{"formula": "Fe4CoBe20Al5", "sg": "I-4, tetragonal", "xc": "r2SCAN meta-GGA", "modulus of rigidity (G) [GPa]": 154.1, "Young modulus [GPa]": 339}
{"formula": "MnCo2Ru2B", "sg": "P63/mmc, hexagonal", "xc": "r2SCAN meta-GGA", "maximum local magnetic moment [μB]": 3.24, "net magnetization [T]": 0.00, "absolute value of the spin polarization at E_F [%]": 0.00, "lowest energy among non-FM spin configurations, referenced to FM [meV per magnetic atom]": -46}
{"formula": "Ti3Nb2Sb", "sg": "Ama2, orthorhombic", "xc": "r2SCAN meta-GGA", "ρ_calc [g/cc]": 6.93, "energy relative to competing phases [meV per atom]": 21, "E_coh per atom [eV atom⁻¹]": 5.18, "total DOS at the Fermi energy [per eV per atom]": 1.02}
{"formula": "fluorite ZrO2", "experimental value": "volume = 11.34 Å³/atom (diffraction)", "xc": "r2SCAN meta-GGA", "volume per atom [Å^3/atom]": 11.0}
{"formula": "Ti7Si", "sg": "Im-3m", "xc": "r2SCAN meta-GGA", "remark": "the magnetic order is undecided", "magnetic moment per atom [μB/atom]": 0.91}
{"formula": "(110) elpasolite Cs2NaBiBr6 surface", "xc": "r2SCAN meta-GGA", "remark": "may be polar", "γ_surf [J m-2]": 0.53}
{"formula": "YMo2N3", "sg": "P4/mmm, tetragonal", "xc": "PET-MAD, harmonic, on a structure that the potential relaxed and DFT didn't", "wavenumber of the lowest-lying q = 0 optical phonon computed with an ML potential (negative for an unstable mode) [cm-1]": 61, "ω_max(Γ) (MLIP, no LO-TO splitting) [cm-1]": 568, "lowest vibrational wavenumber among modes that double the unit cell (machine-learned force field, negative when imaginary) [cm-1]": -104, "largest imaginary phonon frequency from a machine-learning potential (given as negative, 0 if none) [cm-1]": -104, "highest phonon frequency from a machine-learned interatomic potential [cm-1]": 758}
{"formula": "LiCo2Rh", "sg": "P4/mmm", "xc": "r2SCAN meta-GGA", "maximum local magnetic moment [μB]": 2.16, "net magnetization [T]": 1.17, "absolute value of the spin polarization at E_F [%]": 68, "lowest energy among non-FM spin configurations, referenced to FM [meV per magnetic atom]": 66}
{"formula": "Cd7CoCr22S40", "sg": "Cm, monoclinic", "xc": "r2SCAN meta-GGA", "ρ_calc [g/cc]": 4.11, "E_coh per atom [eV atom⁻¹]": 3.94}
{"formula": "MnWSiS6", "sg": "Pc, monoclinic", "xc": "r²SCAN+rVV10", "ρ_calc [g/cc]": 3.68, "energy relative to competing phases [meV per atom]": 38, "E_coh per atom [eV atom⁻¹]": 4.69}
{"formula": "ZrFe", "sg": "Cmcm", "xc": "r2SCAN meta-GGA", "modulus of rigidity (G) [GPa]": 22, "Young modulus [GPa]": 61}
{"formula": "ZrFe5Ge", "sg": "Pnma, orthorhombic", "xc": "r2SCAN meta-GGA", "volume per atom [Å^3/atom]": 13.7}
{"formula": "Hf2Ni6Al5", "sg": "Pm-3, cubic", "xc": "r2SCAN meta-GGA", "modulus of rigidity (G) [GPa]": 93, "Young modulus [GPa]": 235}
{"formula": "Mn3Fe2Ir2Ga", "sg": "P-4m2, tetragonal", "xc": "r²SCAN with spin-orbit coupling in second variation", "orbital moment m_L of the most magnetic atom calculated with r²SCAN [μB]": 0.032}
{"formula": "Ba4Mn2TaSbO11F", "sg": "Cm", "xc": "r2SCAN meta-GGA", "B_0 [GPa]": 140}
{"formula": "YCoB2O6", "sg": "C2/c, monoclinic", "xc": "r²SCAN+U", "computed direct gap E_g^dir [eV]": 2.69}